| Compound | Space group | Theory | ΔH$_{f}$ [eV/atom] | lab value |
|---|---|---|---|---|
| BiSeI | P21/m | r2SCAN+rVV10 | -0.5 | BiSeI (Pnma): formation enthalpy = -102.4 kJ/mol (powder, 298 K, EMF with an ionic-liquid electrolyte) |
| monoclinic C$_{26}$H$_{28}$Cl$_{2}$N$_{4}$O$_{2}$RuS$_{2}$ | C2 | r2SCAN+rVV10 | -0.1 | - |